With r2SCAN meta-GGA, we obtain for wurtzite magnesium sulfide a formation energy from the elements of -1.65 eV per atom. As measured, MgS (Fm-3m) has a formation enthalpy of -346 kJ/mol (298.15 K).
With r2SCAN meta-GGA, we obtain for NaZrO(BO3) [Pnma, #62] a net spin moment of 0.00 μB/atom.
With r2SCAN+D3, we obtain for Sc(NH2)3 [P-1, #2] a net spin moment of 0.00 μB/atom.
Calculations on orthorhombic iridium monosilicide with r2SCAN meta-GGA yield a formation energy from the elements of -0.73 eV per atom. As measured, it has a formation enthalpy of -128.8 kJ/mol (powder, high-temperature direct synthesis calorimetry).
Calculations on Sr2TiGeN4 [P4mm, #99] with r2SCAN meta-GGA yield a volume of 14.3 Å3/atom.
Calculations on β-sodium thioantimonate with r2SCAN meta-GGA yield an electron band mass of 1.04 m0.
With r2SCAN+rVV10, we obtain for PdIn [P6/mmm, #191] a net spin moment of 0.00 μB/atom.
With PBEsol, from the optical spectrum, we obtain for Sc3AlN [Pm-3m] (wavelength: 555, thickness: 200) an intraband plasma frequency of 3.07 eV.
Calculations on Pt2SnSb [P-6m2, #187] with phonons alone in r2SCAN, at 300 K yield a mean free path of conduction electrons at room temperature with the r2SCAN meta-GGA of 8.9 nm.
With rev-vdW-DF2, we obtain for CsBrF [I4/mmm, #139] a volume of 30.4 Å3/atom.
Calculations on PtSc6Cl10 [P-1, #2] with r2SCAN+rVV10 yield a ρ of 3.42 g cm⁻³, a formation energy ΔE_cp relative to the most competing phases of 0 meV/atom and a cohesive energy E_c of 4.80 eV per atom.
Calculations on LaCo2B2C [I4/mmm, #139] with r2SCAN meta-GGA yield a volume of 11.7 Å3/atom.
With r2SCAN meta-GGA, we obtain for Zr3P2Te [R-3m, #166] a ρ of 6.25 g cm⁻³, a formation energy ΔE_cp relative to the most competing phases of 30 meV/atom, a cohesive energy E_c of 5.76 eV per atom and an electronic DOS g(E_F) of 0.40 per eV per atom.
Calculations on MgPdAs [F-43m, #216] with r2SCAN meta-GGA yield a formation energy from the elements of -0.59 eV per atom.
With r2SCAN meta-GGA, we obtain for W3O6(BO3)2 [P1] a formation energy from the elements of -2.34 eV per atom.
With r2SCAN meta-GGA, we obtain for MgPtAl2 [Cmcm, #63] a hyperbolic window width ΔE of 0.00 eV, a chroma √(a*² + b*²) of 10, a color coordinate L* of 79, an a* of 7, a b* color value (+ yellow, − blue) of 7 and a smallest principal value of ħω_p of 4.38 eV.
Calculations on LaO3H3 [C2/m, #12] with HSE06 hybrid DFT yield a calculated E_g of 5.09 eV.
Calculations on CuIn3Ir2S8 [Imm2, #44] with r2SCAN meta-GGA yield a net spin moment of 0.00 μB/atom.
Calculations on antimony phosphate [P21/m, #11] with r2SCAN meta-GGA yield an ε_elec from r2SCAN of 3.39.
With r2SCAN meta-GGA, we obtain for rubidium calcium tantalate [P4/mmm, #123] a smallest splitting between the lowest and next conduction bands near the conduction band minimum of 0.24 eV, a smallest separation ΔE_min to the next band for near-edge hole states of 0.00 eV, a splitting between the spin-up and spin-down conduction band minima of 0.00 eV and a depth of the highest opposite-spin valence state below the valence band maximum of 0.00 eV.
With DFT (PBEsol), we obtain for BaSrAu2Sb2 [P-6m2, #187] a logarithmic average phonon frequency ω_log of 8.4 meV and a λ_ep⟨(ħω)²⟩ of 17 meV².
Calculations on L12 La3In [Pm-3m, #221] with DFT (PBEsol) yield a logarithmic average phonon frequency ω_log of 6.5 meV, a λ_L (clean limit) of 80 nm, a clean-limit coherence length of 12 nm, a spread of SC gap Δ(k) over the FS of 23 % and a λ_ep⟨(ħω)²⟩ of 103 meV².
Calculations on ZrTaTe6 [P21/m, #11] with r2SCAN+rVV10 yield a formation energy from the elements of -0.57 eV per atom.
Calculations on Cs2Zn10P3Br13 [Cm, #8] with HSE06 hybrid DFT yield a calculated E_g of 3.27 eV.